DFT results

We ran WC on HfPd (P4/nmm) (remark: doubtful) and found that its average electron speed at the Fermi level is 2.573 10⁵ m/s.

When Rb2AuF5 (P4/mmm) (on the lattice of Rb2CuF5) is calculated with PBEsol+D3(BJ), the average DOS within approximately ±0.2 eV of the Fermi level is 0.610 states/eV per atom.

We ran DFT (PBEsol) on Cd3SnTe4 (I-42m) and found that its softest optical mode frequency at q = 0 (negative if unstable) is 24.16 cm-1.

When Mg2LaZnP3 (P63/mmc) is calculated with BEEF-vdW, the Debye temperature ΘD from the average sound velocity is 367.1 K.

We ran PET-OMat-S (machine-learned potential) on SiC (Amm2) and found that its V/N is 11.0 Å3/atom. Measurements on SiC (27-layer polytype, R3m) find a volume of 10.34 Å³/atom (diffraction).

When Pd3Au (Cmmm) is calculated with optB88-vdW, the V/N is 16.1 Å3/atom.

We ran PET-OMat-S (machine-learned potential) on V2Mn3 (I4/mmm) and found that its K0 is 193 GPa.

When Be2SnGeP2As2 (C2) is calculated with DFT (PBEsol), the V/N is 19.5 Å3/atom.

When MnPd5 (P-62m) is calculated with HSEsol (remark: not the ground state), the calculated VBM–CBM gap is 0.00 eV.

We ran DFT (LDA) on HfSH2 (R3m) (remark: doubtful: the gap is so narrow that the bands may be crossed or inverted) and found that its calculated VBM–CBM gap is 0.04 eV.

When Y2S3 (P-3m1) is calculated with DFT (r2SCAN), the calculated VBM–CBM gap is 2.17 eV. In the lab, Y2S3 (monoclinic, P21/m) shows a band gap of 2.58 eV.

When AlGa3Se4F4 (P3m1) (on the lattice of AlGa3S4F4) is calculated with rVV10, the softest optical mode frequency at q = 0 (negative if unstable) is 52.45 cm-1.

We ran hybrid DFT (HSE06) on AgNaSn2I6 (R3) and found that its formation energy from the elements is -0.73 eV per atom.

When Ca3CoC4 (C2/m) (-1% biaxial strain in the (100) plane) is calculated with DFT (r2SCAN), the V/N is 15.1 Å3/atom.

When Ba4Sr2Te3S3 (Cm) is calculated with PET-OMat-S (machine-learned potential), the formation energy from the elements is -1.88 eV per atom.

We ran DFT (r2SCAN) on Ba2SrAl2As4 (C2/m) and found that its calculated direct band gap is 0.647 eV.

When SrPb3Ga4O10 (P1) is calculated with SevenNet-0 (machine-learned potential), the Hill shear modulus is 38.97 GPa, the Young's modulus (Voigt–Reuss–Hill average) is 102.1 GPa, the Hill-averaged Poisson ratio is 0.310, the vL (polycrystal) is 4.336 km s⁻¹, the polycrystalline shear wave velocity is 2.276 km s⁻¹ and the Debye temperature ΘD from the average sound velocity is 313.8 K.

When Sr2YBiO6 (C2/m) is calculated with r²SCAN+D3(BJ) (remark: doubtful: it includes the strain energy of another functional's geometry), the formation energy from the elements is -2.72 eV per atom.

When 2H-MoTe2 (P63/mmc) (+2% biaxial strain in the (0001) plane) is calculated with r²SCAN+rVV10, the εzz (z normal to the (0001) plane) is -1.048 %.

We ran PET-OMAD-S (machine-learned potential) on La2Ag4ZnIn3 (Amm2) and found that its V/N is 23.1 Å3/atom.

When K2PbF2Cl2 (I4/mmm) is calculated with DFT (r2SCAN), the softest optical mode frequency at q = 0 (negative if unstable) is -93.23 cm-1.

When Y2Au2SO3 (Pm) is calculated with OFR2 (remark: doubtful: it includes the strain energy of another functional's geometry), the formation energy from the elements is -2.02 eV per atom.

We ran SCAN+rVV10 on TiP-type ZrAs (P63/mmc) (+1.8% shear strain between [11-20] and [0001]) and found that its average DOS within approximately ±0.2 eV of the Fermi level is 0.303 states/eV per atom, its strain-induced change in total energy is 2.410 meV/atom and its shear component of the stress tensor is 2.119 GPa.

We ran DFT (PBEsol) on ZrTa3SiGe3Te4 (Cm) and found that its average DOS within approximately ±0.4 eV of the Fermi level is 0.414 states/eV per atom.

We ran EAM (force field) on Ti4Al3 (P6/mmm) (remark: doubtful: it relaxed to a cell whose proportions differ from the given one's by over 8%) and found that its elastic constant C44 is 31.02 GPa, its Hill-averaged Poisson ratio is 0.340, its vL (polycrystal) is 6.849 km s⁻¹, its polycrystalline shear wave velocity is 3.372 km s⁻¹ and its Debye temperature ΘD from the average sound velocity is 440.4 K.

We ran DFT (r2SCAN) on NiIn2 (Fm-3m) (+2% biaxial strain in the (001) plane, other dimensions held) and found that its average DOS within approximately ±0.2 eV of the Fermi level is 0.446 states/eV per atom, its average electron speed at the Fermi level is 9.758 10⁵ m/s, its strain-induced change in total energy is 9.898 meV/atom and its average in-plane normal stress (+ tensile, − compressive) is 3.828 GPa.

We ran DFT (r2SCAN) on Sr2OIBr (Ima2) (-1.5% biaxial strain in the (100) plane) and found that its static dielectric constant κ is 10.5.

We ran DFT (PBEsol) on LuScZnIn (I4/mmm) and found that its calculated VBM–CBM gap is 0.00 eV.

We ran r²SCAN+rVV10 on Ge2Bi2STe4 (R3m) and found that its V/N is 29.9 Å3/atom.

We ran hybrid DFT (HSE06) on ScIn3GaN5 (R3m) and found that its cell parameter a is 3.443 Å, its unit-cell parameter c is 42.14 Å, its ρ_calc is 6.094 g/cm³, its average nearest-neighbor distance is 2.072 Å, its d_min(In–first shell) is 2.131 Å and its d_max from In to its first coordination shell is 2.172 Å.

When Co2N (Pnnm) is calculated with PET-OMAD-S (machine-learned potential) (remark: without LO-TO splitting), the highest phonon wavenumber at q = 0 (without LO–TO splitting) is 648 cm-1.

We ran hybrid DFT (HSE06) on Tl3TeBr (C2/m) and found that its cell parameter a is 12.57 Å, its unit cell dimension b is 4.612 Å, its unit-cell parameter c is 13.53 Å, its ρ_calc is 7.117 g/cm³, its average nearest-neighbor distance is 3.222 Å and its angle between the a and c axes of the conventional cell is 102.5 degrees.